Computed values

r²SCAN predicts that Cu$_3$Ru$_4$O$_{12}$ in Im$\bar{3}$ has a bulk modulus of 241 GPa. r2SCAN+rVV10 gives rhombohedral NaAgHg2F6 in R3 a bulk modulus of 53 GPa. r²SCAN predicts that HfCo$_3$BeB in P6/mmm has a bulk modulus of 224 GPa. GGA-PBE predicts that ZrCo$_2$Si$_4$ in Cmcm has a bulk modulus of 169 GPa. r²SCAN predicts that VMoSi$_4$ in P4/mmm has a bulk modulus of 203 GPa. GGA-PBE predicts that ZrCr$_2$H$_2$ in I$\bar{4}$ has a bulk modulus of 125 GPa. r²SCAN predicts that TiWRu$_8$ in Amm2 (nonmagnetic calculation) has a bulk modulus of 303 GPa. r²SCAN predicts that TlB$_6$ in Pm$\bar{3}$m has a bulk modulus of 136 GPa. r2SCAN+U gives BiFeO3 in R3m a bulk modulus of 103 GPa. In experiments on BiFeO3 (R3c), the bulk modulus is 100 GPa (powder, synchrotron XRD in a diamond anvil cell at room temperature). r2SCAN+rVV10 predicts that CdAlSbTe in R3m has a bulk modulus of 49 GPa. GGA-PBE predicts that HfGeSe in P4/nmm has a bulk modulus of 109 GPa. r2SCAN+rVV10 gives LuTh$_2$H$_6$ in I4/mmm a bulk modulus of 97 GPa. r²SCAN predicts that TiMoN$_2$ in P6$_3$/mmc (nonmagnetic calculation) has a bulk modulus of 328 GPa. r²SCAN gives EuAl2Sb2O7 in R32 a bulk modulus of 61 GPa. r²SCAN predicts that Ba$_2$Sc$_2$O$_5$ in I4$_1$22 has a bulk modulus of 113 GPa. r2SCAN+rVV10 predicts that BaB2O4 in P21/c has a bulk modulus of 113 GPa. Measurements on BaB2O4 (β, R3) find a bulk modulus of 60.6 GPa.